We ran r2SCAN meta-GGA on Mo2O6Sr (P-1) and found that its calculated VBM–CBM gap is 0.00 eV. When Ge2S4F (P21/c) is calculated with r²SCAN+rVV10, the calculated VBM–CBM gap is 2.50 eV. We ran r2SCAN meta-GGA on Lu2MoO6 (C2/c) and found that its calculated VBM–CBM gap is 2.05 eV. We ran r²SCAN+U+rVV10 on Fe10Ni2O21Se2 (R32) and found that its calculated VBM–CBM gap is 2.44 eV. We ran r²SCAN+U on FeO3Pr perovskite (remark: 4f levels left out) and found that its calculated VBM–CBM gap is 2.71 eV. Experimentally, FeO3Pr (Pnma) has a band gap of 1.99 eV (powder, diffuse reflectance). We ran r2SCAN meta-GGA on FeGeMn2 (P4/mmm) and found that its calculated VBM–CBM gap is 0.00 eV. We ran r2SCAN meta-GGA on InO4Ru (P21/c) and found that its calculated VBM–CBM gap is 0.81 eV. When BiMoO4 (P-1) is calculated with r²SCAN+rVV10, the calculated VBM–CBM gap is 0.91 eV.